{"compound": "MnNbC2", "space_group": "P63/mmc", "method": "MACE-MPA-0 (machine-learned potential)", "elastic constant C44 [GPa]": 104.0, "Poisson's ratio (Hill average)": 0.329, "longitudinal speed of sound in a polycrystal [km/s]": 7.872, "transverse speed of sound in a polycrystal [km/s]": 3.976, "elastic Debye temperature [K]": 619.0}
{"compound": "SnGe2Se2Te", "space_group": "P3m1, trigonal", "method": "MACE-MPA-0 (machine-learned potential)", "elastic constant C44 [GPa]": 13.75, "Poisson's ratio (Hill average)": 0.299, "longitudinal speed of sound in a polycrystal [km/s]": 2.865, "transverse speed of sound in a polycrystal [km/s]": 1.534, "elastic Debye temperature [K]": 170.2}
{"compound": "GeSi2C2Sn", "space_group": "P3m1", "method": "PET-OMat-S (machine-learned potential)", "elastic constant C44 [GPa]": 51.99}
{"compound": "Al2CTe", "space_group": "R3m, rhombohedral", "method": "SevenNet-l3i5 (machine-learned potential)", "elastic constant C44 [GPa]": 13.01}
{"compound": "LaNi2SiGe", "space_group": "I4mm, tetragonal", "method": "SevenNet-0 (machine-learned potential)", "elastic constant C44 [GPa]": 38.96, "Poisson's ratio (Hill average)": 0.356, "longitudinal speed of sound in a polycrystal [km/s]": 4.786, "transverse speed of sound in a polycrystal [km/s]": 2.264, "elastic Debye temperature [K]": 295.6}
{"compound": "BiSbSeTe2", "space_group": "R3m, rhombohedral", "method": "PET-OMat-S+D3(BJ) (machine-learned potential)", "elastic constant C44 [GPa]": 31.31, "Poisson's ratio (Hill average)": 0.285}
{"compound": "Ta2Si3C5", "space_group": "I-4m2, tetragonal", "method": "MACE-MPA-0 (machine-learned potential)", "elastic constant C44 [GPa]": 23.99}
{"compound": "CuInTe2", "space_group": "P3m1", "method": "PET-MAD-S 1.6 (machine-learned potential)", "elastic constant C44 [GPa]": 11.81, "Poisson's ratio (Hill average)": 0.332, "longitudinal speed of sound in a polycrystal [km/s]": 3.383, "transverse speed of sound in a polycrystal [km/s]": 1.698, "elastic Debye temperature [K]": 182.0, "lab value": "CuInTe2 (I-42d): longitudinal speed of sound = 3.52 km/s (at room temperature, by ultrasonic pulse-echo, on a polycrystal), transverse speed of sound = 1.853 km/s (polycrystal, 295 K, ultrasonic pulse-echo); CuInTe2 (chalcopyrite, I-42d): Debye temperature = 195 K (calorimetric, 0 K value, low-temperature specific heat); CuInTe2 (I-42d): Poisson's ratio = 0.313"}
{"compound": "GeSSe", "space_group": "P3m1, trigonal", "method": "PBE+D3(BJ)", "elastic constant C44 [GPa]": 11.61, "Poisson's ratio (Hill average)": 0.253}
{"compound": "PtNiSi", "space_group": "P3m1, trigonal", "method": "PET-OMat-S (machine-learned potential)", "elastic constant C44 [GPa]": 59.37}
{"compound": "Mg3SeO6", "space_group": "R-3, rhombohedral", "method": "PBEsol", "elastic constant C44 [GPa]": 84.85, "highest zone-centre vibration of the computed cell [cm⁻¹]": 743.8, "Poisson's ratio (Hill average)": 0.252, "longitudinal speed of sound in a polycrystal [km/s]": 7.871, "transverse speed of sound in a polycrystal [km/s]": 4.532, "elastic Debye temperature [K]": 689.6}
{"compound": "Hf2NbTi2C5", "space_group": "R3m, rhombohedral", "method": "PET-OMAD-S (machine-learned potential)", "elastic constant C44 [GPa]": 188.2, "Poisson's ratio (Hill average)": 0.226}
{"compound": "MgZnSnGeO6", "space_group": "R3", "method": "rigid-ion Morse (force field)", "elastic constant C44 [GPa]": 49.61, "highest zone-centre vibration of the computed cell [cm⁻¹]": 808.0, "energy of mixing from MgZnSn2O6 and MgZnGe2O6 in the R3 structure [meV/atom]": 7.769, "Poisson's ratio (Hill average)": 0.302, "longitudinal speed of sound in a polycrystal [km/s]": 6.614, "transverse speed of sound in a polycrystal [km/s]": 3.524}
{"compound": "Se", "space_group": "P3_121, trigonal", "method": "PET-OMat-S+D3(BJ) (machine-learned potential)", "elastic constant C44 [GPa]": 30.16, "Poisson's ratio (Hill average)": 0.252, "lab value": "C44 = 18.3 GPa (single crystal), Poisson's ratio = 0.27"}
{"compound": "SnGe3Si4C8", "space_group": "R3m, rhombohedral", "method": "PET-MAD-S 1.6 (machine-learned potential)", "elastic constant C44 [GPa]": 136.8, "highest zone-centre vibration of the computed cell [cm⁻¹]": 835.3, "energy of mixing from SnSiC2 and GeSiC2 in the R3m structure [meV/atom]": 19.30}
{"compound": "PtNi3GeSi", "space_group": "P3m1, trigonal", "method": "PET-OMat-S (machine-learned potential)", "elastic constant C44 [GPa]": 40.14, "Poisson's ratio (Hill average)": 0.399}
{"compound": "CdZn5S2O4", "space_group": "P3m1, trigonal", "method": "SevenNet-0 (machine-learned potential)", "elastic constant C44 [GPa]": 23.64, "highest zone-centre vibration of the computed cell [cm⁻¹]": 485.0, "energy of mixing from CdZn5O6 and CdZn5S6 in the P3m1 structure [meV/atom]": 97.59, "Poisson's ratio (Hill average)": 0.359, "longitudinal speed of sound in a polycrystal [km/s]": 4.965, "transverse speed of sound in a polycrystal [km/s]": 2.328}
{"compound": "Cd3HgSTe3", "space_group": "P3m1, trigonal", "method": "SevenNet-0 (machine-learned potential)", "elastic constant C44 [GPa]": 8.83, "Poisson's ratio (Hill average)": 0.382}
{"compound": "Sn7Ge3Si2", "space_group": "P3m1, trigonal", "method": "PBE", "remark": "doubtful", "elastic constant C44 [GPa]": 24.69, "Poisson's ratio (Hill average)": 0.318, "Vickers hardness (empirical estimate) [GPa]": 2.813}
{"compound": "ZnSiN2", "space_group": "R3m, rhombohedral", "method": "PET-OMAD-S (machine-learned potential)", "elastic constant C44 [GPa]": 76.44}
{"compound": "RuCoSi2", "space_group": "P4/mmm, tetragonal", "method": "SevenNet-0 (machine-learned potential)", "elastic constant C44 [GPa]": 47.56, "Poisson's ratio (Hill average)": 0.402, "longitudinal speed of sound in a polycrystal [km/s]": 5.903, "transverse speed of sound in a polycrystal [km/s]": 2.394, "elastic Debye temperature [K]": 354.1}
{"compound": "BaGaO2F", "space_group": "P4/mmm, tetragonal", "method": "LDA", "elastic constant C44 [GPa]": 87.73, "Poisson's ratio (Hill average)": 0.256, "longitudinal speed of sound in a polycrystal [km/s]": 6.248, "transverse speed of sound in a polycrystal [km/s]": 3.580, "elastic Debye temperature [K]": 512.2}
{"compound": "PbCdSSe", "space_group": "R3m, rhombohedral", "method": "PET-OMAD-S (machine-learned potential)", "elastic constant C44 [GPa]": 29.68, "Poisson's ratio (Hill average)": 0.325, "longitudinal speed of sound in a polycrystal [km/s]": 3.576, "transverse speed of sound in a polycrystal [km/s]": 1.823, "elastic Debye temperature [K]": 211.2}
{"compound": "Ag3Zn7", "space_group": "P3m1", "method": "PET-MAD-S 1.6 (machine-learned potential)", "elastic constant C44 [GPa]": 43.40}
{"compound": "ScInGa2O6", "space_group": "R3, rhombohedral", "method": "MACE-MPA-0 (machine-learned potential)", "elastic constant C44 [GPa]": 63.46, "highest zone-centre vibration of the computed cell [cm⁻¹]": 612.7, "Poisson's ratio (Hill average)": 0.307, "longitudinal speed of sound in a polycrystal [km/s]": 6.577, "transverse speed of sound in a polycrystal [km/s]": 3.467, "elastic Debye temperature [K]": 515.8}
{"compound": "In2Ga5P7", "space_group": "R3m, rhombohedral", "method": "PET-OMat-S (machine-learned potential)", "elastic constant C44 [GPa]": 36.80}
{"compound": "α-PbO", "space_group": "P4/nmm, tetragonal", "method": "PET-OMat-S+D3(BJ) (machine-learned potential)", "elastic constant C44 [GPa]": 13.89}
{"compound": "FeCo2Ni", "space_group": "P4/mmm, tetragonal", "method": "PET-OMat-S (machine-learned potential)", "elastic constant C44 [GPa]": 132.1, "Poisson's ratio (Hill average)": 0.295}
{"compound": "NiAgCu2", "space_group": "P4mm, tetragonal", "method": "MACE-MPA-0 (machine-learned potential)", "elastic constant C44 [GPa]": 71.16, "Poisson's ratio (Hill average)": 0.338, "longitudinal speed of sound in a polycrystal [km/s]": 4.493, "transverse speed of sound in a polycrystal [km/s]": 2.224, "elastic Debye temperature [K]": 314.0}
{"compound": "MgGeN2", "space_group": "R3m, rhombohedral", "method": "PET-MAD-S 1.6 (machine-learned potential)", "elastic constant C44 [GPa]": 65.79, "Poisson's ratio (Hill average)": 0.249, "longitudinal speed of sound in a polycrystal [km/s]": 7.529, "transverse speed of sound in a polycrystal [km/s]": 4.350, "elastic Debye temperature [K]": 629.0}
{"compound": "Ba2TiPbO6", "space_group": "P4mm, tetragonal", "method": "PBE", "elastic constant C44 [GPa]": 64.95, "Poisson's ratio (Hill average)": 0.243, "longitudinal speed of sound in a polycrystal [km/s]": 5.199, "transverse speed of sound in a polycrystal [km/s]": 3.027, "elastic Debye temperature [K]": 406.1}
{"compound": "Ca3Ag3AsP2", "space_group": "P-62m, hexagonal", "method": "AM05", "elastic constant C44 [GPa]": 50.31, "highest zone-centre vibration of the computed cell [cm⁻¹]": 268.6, "energy of mixing from CaAgP and CaAgAs in the P-62m structure [meV/atom]": -0.643, "Poisson's ratio (Hill average)": 0.242, "longitudinal speed of sound in a polycrystal [km/s]": 4.981, "transverse speed of sound in a polycrystal [km/s]": 2.905}